ZrSSe in No. 12, two-dimensional structure, 1 layer | GLLB-SC (remark: doubtful: the k-points may have missed a band edge, or a crossing of bands) | me*: 0.49 mₑ
SnGeSi4 in Imm2, (010) surface, 8.0 Å film, hydrogen-capped | GGA-PBEsol | surface energy referenced to the bulk and molecular H2: 0.221 J/m2
ordered PdGe0.5Si0.5 in No. 31 | r²SCAN | density of states within about 0.2 eV of the Fermi energy: 0.231 states/eV per atom
A-type Y2O3 in P-3m1, (11-20) surface, 11.0 Å film | GGA-PBE | calculated bandgap energy: 2.8 eV; vs measured: bulk Y2O3 (Ia-3): band gap 5.6 eV (approximate)
YLuScAlO6 in R3 | LAK (remark: doubtful: it includes the strain energy of another functional's geometry) | formation energy: -3.6 eV atom⁻¹
SnSi3Ge4 in Cm | vdW-DF-cx | calculated E_LUMO − E_HOMO: 0.020 eV
LaNbO4 in I41/a, (001) surface, 14.7 Å film | MACE-MPA-0 (machine-learned potential) | surface energy: 0.7 J/m2
VS2 in P-3m1, sheet, 2 layers | GGA-PBEsol | work function φ: 5.6 eV
BaMg2Bi2 in No. 164, bismuth-site arsenic, 1 in 12 | r²SCAN | energy of substitution: -0.7 eV
β-AlH3 | revPBE+D3(BJ) | volume: 11 Å^3/atom; vs measured: AlH3 (Pnnm): volume 9.52 Å³/atom (293 K, diffraction)
fergusonite YNbO4 in C2/c, (010) surface, 5.5 Å film | GGA-PBEsol | ionization potential: 7.1 eV
BiSbSe3 in No. 8, two-dimensional structure, 1 layer | HSE06@PBE | calculated bandgap energy: 1.4 eV